DFT (LDA) gives BaSrHf2O6 [R3m] (remark: doubtful) a heat of formation of -3.7 eV per atom. SevenNet-0 (machine-learned potential) predicts that Ga2PAs [Ima2] has a heat of formation of -0.4 eV per atom. PBE+D3(BJ) gives BiSbSe2Cl2 [P21/m] a heat of formation of -0.7 eV per atom. DFT (PBE) predicts that K5AuCS [R3m] has a heat of formation of 0.0 eV per atom. AM05 gives TiSn2S4Se2 [P-3m1] (remark: doubtful: it includes the strain energy of another functional's geometry) a heat of formation of -0.6 eV per atom. DFT (LDA) gives NbCo [P-6m2] a heat of formation of 0.2 eV per atom. DFT (PBEsol) gives WTiSi2 [Pmm2] a heat of formation of -0.4 eV per atom. PET-OMat-S (machine-learned potential) gives Pb2CGe [P-4m2] a heat of formation of 1.0 eV per atom. DFT (r2SCAN) predicts that Ti3Ta2Cu5 [P3m1] has a heat of formation of 0.2 eV per atom. PBE+D3(BJ) predicts that GaVS2Se2 [P2/m] has a heat of formation of -0.5 eV per atom. PET-OMAD-S+D3(BJ) (machine-learned potential) gives YGa2AlN4 [Pm] a heat of formation of -1.0 eV per atom. vdW-DF gives Ge2Sc2Te5 [Cm] a heat of formation of -0.7 eV per atom. MACE-MPA-0 (machine-learned potential) predicts that WMoS3Te [P-6m2] (remark: doubtful: it includes the strain energy of another functional's geometry) has a heat of formation of -0.6 eV per atom. DFT (r2SCAN) gives ZrSiO4 [P-4m2] a heat of formation of -2.8 eV per atom. When ZrSiO4 (I41/amd) is measured, the formation enthalpy is -2024 kJ/mol (298 K, NIST-JANAF thermochemical tables). PET-OMAD-S (machine-learned potential) gives GeHfCSn [R3m] (remark: doubtful: it includes the strain energy of another functional's geometry) a heat of formation of 0.2 eV per atom. DFT (r2SCAN) gives ordered In0.6Al0.4P [R3m] a heat of formation of -0.5 eV per atom. MACE-MPA-0 (machine-learned potential) gives ordered Hf0.5Ti0.5Si2 [Amm2] a heat of formation of -0.6 eV per atom. DFT (r2SCAN) predicts that anatase (titanium dioxide) (remark: doubtful: it includes the strain energy of another functional's geometry) has a heat of formation of -3.4 eV per atom. As measured, it has a formation enthalpy of -940 kJ/mol, or -3.25 eV/atom (anatase, 298 K). DFT (PBEsol) gives InBNSb [Cm] (remark: doubtful: it relaxed to a cell whose proportions differ from the given one's by over 8%) a heat of formation of 0.4 eV per atom. DFT (PBE) gives Hg10SSe8Te [Cm] (remark: doubtful: it includes the strain energy of another functional's geometry) a heat of formation of -0.2 eV per atom. SCAN predicts that In2GaAs3 [P3m1] (P3m1 order with 17% unlike pairs) (remark: doubtful: it includes the strain energy of another functional's geometry) has a heat of formation of -0.3 eV per atom. MACE-MPA-0 (machine-learned potential) gives Ni2CuAl2 [P3m1] a heat of formation of -0.4 eV per atom. DFT (PBEsol) predicts that LiAlF4 [Cmmm] has a heat of formation of -3.4 eV per atom. DFT (r2SCAN) gives CdZnSn4O10 [Amm2] a heat of formation of -1.7 eV per atom. LAK predicts that Pt3Cd3Ga2 [Pmm2] (remark: doubtful: it includes the strain energy of another functional's geometry) has a heat of formation of -0.2 eV per atom. DFT (LDA) predicts that NbWS3Se [P3m1] (remark: doubtful: it includes the strain energy of another functional's geometry) has a heat of formation of -1.0 eV per atom. DFT (PBE) gives KHfAsCl2 [P-6m2] a heat of formation of -1.3 eV per atom. PBE+D3(BJ) gives ZnO [P42/mnm] a heat of formation of -1.4 eV per atom. Measurements on ZnO (wurtzite, P63mc) find a formation enthalpy of -83.17 kcal/mol. LAK predicts that ordered SnS0.5Se0.5 [R-3m] (remark: doubtful: it includes the strain energy of another functional's geometry) has a heat of formation of -0.3 eV per atom. DFT (LDA) gives MnVO4 [Cmmm] a heat of formation of -2.4 eV per atom. DFT (PBE) predicts that α-PbO2-type germanium dioxide [Pbcn] has a heat of formation of -1.6 eV per atom. Measurements on GeO2 (phase not stated) find a formation enthalpy of -580 kJ/mol (298 K). revTPSS gives CsSnClI2 [Pmmm] (remark: doubtful: it includes the strain energy of another functional's geometry) a heat of formation of -1.2 eV per atom.